Sb<sub>2</sub>TeS<sub>2</sub> (Pnma) by r²SCAN+rVV10 => D<sub>calc</sub> 4.93 g cm⁻³, formation energy with respect to competing phases 30 meV atom⁻¹, cohesive energy per atom 3.07 eV per atom
NbSiAs (P4/nmm) by r2SCAN => D<sub>calc</sub> 6.69 g cm⁻³, formation energy with respect to competing phases -73 meV atom⁻¹, cohesive energy per atom 5.30 eV per atom, DOS at E<sub>F</sub> 0.17 per eV per atom
BN (Pm) by r2SCAN => D<sub>calc</sub> 2.17 g cm⁻³, formation energy with respect to competing phases 45 meV atom⁻¹, cohesive energy per atom 6.82 eV per atom [experiment: BN (F-43m): cohesive energy 6.76 eV per atom (with the zero-point energy taken out); BN (cubic (c-BN), F-43m): density 3.49 g/cm³]
Zr<sub>6</sub>BeCl<sub>12</sub> (R-3) by r2SCAN => D<sub>calc</sub> 3.33 g cm⁻³, formation energy with respect to competing phases -27 meV atom⁻¹, cohesive energy per atom 4.71 eV per atom
Ga<sub>2</sub>Ca (P6/mmm) by PBEsol => D<sub>calc</sub> 4.66 g cm⁻³, formation energy with respect to competing phases 44 meV atom⁻¹, DOS at E<sub>F</sub> 0.43 per eV per atom
Tb2Sc3S7 (C2/m) by r2SCAN => D<sub>calc</sub> 4.58 g cm⁻³, formation energy with respect to competing phases -16 meV atom⁻¹, DOS at E<sub>F</sub> 0.12 per eV per atom
BiCs<sub>2</sub>Sb (P2<sub>1</sub>2<sub>1</sub>2<sub>1</sub>) by r²SCAN+rVV10 => D<sub>calc</sub> 5.19 g cm⁻³, formation energy with respect to competing phases 9 meV atom⁻¹, cohesive energy per atom 2.30 eV per atom
NaHfCN<sub>3</sub> (Cmme) by r2SCAN => D<sub>calc</sub> 4.25 g cm⁻³, formation energy with respect to competing phases 231 meV atom⁻¹, cohesive energy per atom 5.69 eV per atom
ZnSiAs2 (P-42c) by r²SCAN+rVV10 => D<sub>calc</sub> 4.76 g cm⁻³, formation energy with respect to competing phases 24 meV atom⁻¹, cohesive energy per atom 3.40 eV per atom [experiment: ZnSiAs2 (chalcopyrite, I-42d): density 4.7 g/cm³]
HfTaW3Re (R3m) by PBEsol => D<sub>calc</sub> 17.66 g cm⁻³, formation energy with respect to competing phases 119 meV atom⁻¹, DOS at E<sub>F</sub> 0.65 per eV per atom
V<sub>3</sub>CuO<sub>8</sub> (P-1) by PBEsol => D<sub>calc</sub> 3.84 g cm⁻³, formation energy with respect to competing phases 20 meV atom⁻¹
ZnAlGeN3 (C222) by r2SCAN => D<sub>calc</sub> 5.22 g cm⁻³, formation energy with respect to competing phases 36 meV atom⁻¹, cohesive energy per atom 4.62 eV per atom
Li5In10As (P4/mmm) by r²SCAN+rVV10 => D<sub>calc</sub> 6.04 g cm⁻³, formation energy with respect to competing phases 80 meV atom⁻¹, cohesive energy per atom 2.58 eV per atom, DOS at E<sub>F</sub> 0.35 per eV per atom
KSbS<sub>2</sub> (Cc) by r²SCAN+rVV10 => D<sub>calc</sub> 3.14 g cm⁻³, formation energy with respect to competing phases 27 meV atom⁻¹, cohesive energy per atom 3.31 eV per atom [experiment: KSbS2 (monoclinic, C2/c): density 3.26 g/cm³ (X-ray density)]
Ta<sub>2</sub>SrNaO<sub>6</sub> (R-3) by PBEsol => D<sub>calc</sub> 7.55 g cm⁻³, DOS at E<sub>F</sub> 0.17 per eV per atom
PtCs<sub>2</sub> (P6<sub>3</sub>/mmc), no spin by r²SCAN+rVV10 => D<sub>calc</sub> 7.08 g cm⁻³, cohesive energy per atom 2.65 eV per atom
Ta<sub>3</sub>Bi<sub>2</sub>Te<sub>5</sub> (I-43m) by r²SCAN+rVV10 => D<sub>calc</sub> 10.82 g cm⁻³, formation energy with respect to competing phases 76 meV atom⁻¹, cohesive energy per atom 4.52 eV per atom
Hg<sub>2</sub>BaAs<sub>2</sub> (I4<sub>1</sub>/amd) by r2SCAN => D<sub>calc</sub> 6.98 g cm⁻³, formation energy with respect to competing phases -15 meV atom⁻¹, cohesive energy per atom 2.35 eV per atom
Al<sub>6</sub>Yb<sub>2</sub>SrBa<sub>6</sub>O<sub>18</sub> (R-3m) by r2SCAN => D<sub>calc</sub> 5.39 g cm⁻³, cohesive energy per atom 5.93 eV per atom
SnSbTe (P4/nmm) by r²SCAN+rVV10 => D<sub>calc</sub> 6.74 g cm⁻³, formation energy with respect to competing phases 78 meV atom⁻¹, cohesive energy per atom 3.03 eV per atom, DOS at E<sub>F</sub> 0.39 per eV per atom
MgZn2P2 (P-3m1) by r2SCAN => D<sub>calc</sub> 4.17 g cm⁻³, formation energy with respect to competing phases -28 meV atom⁻¹, cohesive energy per atom 2.77 eV per atom
Al<sub>5</sub>ScN<sub>5</sub> (P3m1) by r2SCAN => D<sub>calc</sub> 3.19 g cm⁻³, cohesive energy per atom 5.62 eV per atom, DOS at E<sub>F</sub> 0.051 per eV per atom
NaSbSe<sub>2</sub> (R-3m) by r2SCAN => D<sub>calc</sub> 4.86 g cm⁻³, formation energy with respect to competing phases 33 meV atom⁻¹, cohesive energy per atom 2.89 eV per atom [experiment: NaSbSe2 (β, NaCl type, high-temperature modification, Fm-3m): density 4.73 g/cm³ (X-ray density)]
Tl3MoF6 (C2/m) by r2SCAN => D<sub>calc</sub> 7.17 g cm⁻³, formation energy with respect to competing phases -6 meV atom⁻¹, cohesive energy per atom 3.94 eV per atom